DFT results

Crystal  Space group  System  Method  Remark  Result  expt.
Mg3B2MnO8  Pmc2_1  -  PBE+U  -  net magnetic moment μ 0.21 μB per atom  -
Pb2SeTe  R-3m  P = 1 GPa  GFN1-xTB (tight binding)  without LO-TO splitting  highest optical phonon frequency at Γ 170 cm^-1  -
AuIn3Ag3Sb  Pmm2  -  PBEsol  -  E_form -0.01 eV per atom  -
SnHfSrPbO6  P4/mmm  -  vdW-DF-C09  -  E_form -2.62 eV per atom  -
FeMnBr4  -  2D sheet, uniaxial strain ε_yy = +1%, y in-plane and ⊥ shortest lattice vector  r2SCAN  doubtful: it includes the strain energy of another functional's geometry  strain energy per atom -1.284 meV per atom  -
FeSi-type ruthenium monosilicide  P2_13  -  PBE  without LO-TO splitting  highest optical phonon frequency at Γ 435 cm^-1  -
Si2CGe  Pmm2  +2.25% shear, axes [100] and [001]  PBE  -  density of states within about 0.2 eV of the Fermi energy 0.134 states/eV per atom; strain energy per atom 2.435 meV per atom; shearing stress 2.192 GPa  -
TiFeBiPbO6  Imm2  (100) in-plane biaxial strain of -1.5%, no out-of-plane cell relaxation  LAK  -  net magnetic moment μ 0.50 μB per atom  -
rhombohedral BaTiO3  R3m  -  PBE+U  -  computed lowest direct band-gap energy E_dir 2.823 eV  BaTiO3 (P4mm): smallest direct gap 3.05 eV (298 K, optical absorption)
anatase titania  I4_1/amd  -  GW (G₀W₀@PBEsol)  -  computed lowest direct band-gap energy E_dir 3.952 eV  smallest direct gap 3.5 eV (anatase)
Cd2GeSiO6  R3  -  MACE-MPA-0 (machine-learned potential)  -  elastic constant C44 28.55 GPa; Voigt-Reuss-Hill Poisson ratio ν_VRH 0.340; v_L (polycrystal) 6.016 km s⁻¹; shear sound speed (polycrystalline) 2.964 km s⁻¹; elastic-constant Debye temperature T_D 442.0 K  -
Al7CCl12  R-3  keeping the Ga7CCl12 lattice  PBE+D3(BJ)  doubtful  density of states within about 0.4 eV of the Fermi energy 0.188 states/eV per atom  -
magnesium germanium nitride (MgGeN2)  P2_1/c  (010)-plane biaxial strain: +1%  RPBE  doubtful  direction-averaged hole mass m_h (harmonic mean) 0.936 m_e  -
SnTlKF6  P3m1  -  AM05  -  m_e* 1.27 m_e  -
hafnium mononitride (HfN)  P6_3/mmc  atoms initially in the NiAs-type arrangement  PBE  doubtful: it includes the strain energy of another functional's geometry  E_form -1.31 eV per atom  HfN (Fm-3m): formation enthalpy -374 kJ/mol (298 K)
GaAlPAs  Pmc2_1  +2.4% shear, axes [001] and [010]  GFN1-xTB (tight binding)  -  strain energy per atom 1.084 meV per atom; shearing stress 0.652 GPa  -
NiRu  P4/mmm  -  PW91  -  E_form 0.15 eV per atom  -
GaAl4P5  Imm2  -1% uniaxial strain along [010]  GFN1-xTB (tight binding)  -  strain energy per atom 0.693 meV per atom; σ_uniaxial (tensile > 0) -1.051 GPa  -
LuCo4B  P6/mmm  -  PBEsol  -  net magnetic moment μ 0.58 μB per atom  saturation moment per atom 0.357 μB
SnAgMgLi  F-43m  -  r2SCAN  -  density of states within about 0.2 eV of the Fermi energy 0.170 states/eV per atom; Fermi-surface average of v_F 8.950 10⁵ m/s  -
Al2Ga2P3As  Amm2  uniaxial [010] strain of -2.4%  PBE  -  volume 21.2 Å³ per atom  -
AlHf4ScN2  P-6m2  -  PBEsol  -  ρ 10.38 g cm⁻³; ⟨d_NN⟩ 2.432 Å; unit-cell edge length a 3.186 Å; length of lattice vector c 14.81 Å; average distance from the Hf site to its 3 nearest neighbors 2.228 Å  -
Li2GeMoO6  R-3  -  PBEsol  doubtful  m_e* 1.24 m_e  -
ZrAl2PbO6  R32  -  SevenNet-0 (machine-learned potential)  -  E_form -2.56 eV per atom  -